First-principles data

DFT-r2SCAN run on Os2TiSi in Fm-3m finished: atomic volume = 13.5 Å³/atom
DFT-r2SCAN run on LiHo2Ni2B6 in Cmmm finished: atomic volume = 10.6 Å³/atom
DFT-PBEsol run on ScAsS in #129 finished: atomic volume = 17.6 Å³/atom
DFT-r2SCAN run on PdTh in #62 finished: atomic volume = 24.4 Å³/atom; vs measured: volume = 24.25 Å³/atom (diffraction)